Simulation summary

## TmAsSe (space group No. 62)
DFT-HSE06 results
remark: 4f levels left out
calculated bandgap: 0.00 eV

## AgAl2Se4 (space group No. 82)
DFT-HSE06 results
calculated bandgap: 0.00 eV

## ZnGaCrO4 (space group No. 74)
DFT-HSE06 results
calculated bandgap: 4.38 eV

## MgSO3 (space group No. 62)
DFT-HSE06 results
calculated bandgap: 6.64 eV

## AcAl2CrO6 (space group C2/c)
DFT-HSE06 results
calculated bandgap: 4.63 eV

## Ba2CdRuO6 (space group No. 12)
DFT-HSE06 results
calculated bandgap: 0.96 eV

## NaAgFeF6 (space group P42nm)
DFT-HSE06 results
calculated bandgap: 1.99 eV

## BaMg2AuGe (space group No. 107)
DFT-r2SCAN results
calculated bandgap: 0.00 eV

## Cu4Au3Ga2 (space group No. 12)
DFT-r2SCAN results
calculated bandgap: 0.00 eV

## wurtzite-derived Zn3WN4
GW (G₀W₀@r²SCAN) results
calculated bandgap: 3.77 eV
observed: band gap 4.0 eV (powder, diffuse reflectance)

## Zr3Ni2 (space group No. 127)
DFT-r2SCAN results
calculated bandgap: 0.00 eV

## Y2S2BrCl (space group No. 25)
DFT-HSE06 results
calculated bandgap: 3.88 eV

## As2Se2S (space group No. 166)
DFT-HSE06 results
calculated bandgap: 0.86 eV
observed: As2Se2S (amorphous): optical gap 1.62 eV (298 K, photon energy where absorption coefficient is about 8 cm-1, optical transmission)

## HfTiFe4 (space group P-3m1)
DFT-HSE06 results
calculated bandgap: 0.00 eV

## Li2CaYF8 (space group I-4)
DFT-HSE06 results
calculated bandgap: 0.00 eV

## Y2GeRuO8 (space group No. 5)
DFT-HSE06 results
calculated bandgap: 1.94 eV